First-principles data

According to PBEsol, GaNi4Ge3 [#6] has a shear modulus G of 62 GPa and a Young modulus of 164 GPa. At the r2SCAN level, BeMn16Nb15 [#225] shows a volume of 14.0 Å3/atom. At the r2SCAN+rVV10 level, WTaCsN4 [#147] shows a bulk elastic modulus of 37 GPa. According to RPBE, Au12Cu3Pt4 [#146] (slab: large) has a hydrogen adsorption energy calculated with the RPBE functional of -0.44 eV. At the r2SCAN level, Zr3HfO8 [#2] shows a mass per unit volume of 6.84 g/cc, a formation energy ΔEcp relative to the most competing phases of 0 meV atom⁻¹ and a cohesion energy of 7.60 eV per atom. At the r2SCAN+rVV10 level, the (001) facet of Sc5Te6Se2 [#12] shows a work function φ of 6.64 eV. At the HSE06 level, Bi2TbO4Cl [#123] shows a volume of 16.8 Å3/atom. Experiment gives Bi2TbO4Cl (P4/mmm) a volume of 16.63 Å³/atom (diffraction). According to r2SCAN, TiMg2B4F [#166] has a volume of 9.8 Å3/atom. According to r2SCAN, rubidium bichromate [#15] has a formation energy from the elements of -2.03 eV per atom. At the r2SCAN+U level, MnY2BaO5 [#62] shows a formation energy from the elements of -3.29 eV per atom. According to r2SCAN, GaSi3C3N [#160] has a total magnetic moment per atom of 0.00 Bohr magnetons per atom. According to r2SCAN, IrRaO3 [#62] has a weighted surface energy of the Wulff shape of 0.69 J/m2, a percentage of total facet area from the dominant form in the equilibrium morphology of 45 %, a flatness of the Wulff construction of 1.05, a crystal elongation from the Wulff construction of 2.17, a sphericity (Wulff construction) of 0.85 and a nanoparticle formation energy (size 5 nm) of -1.684 eV per atom.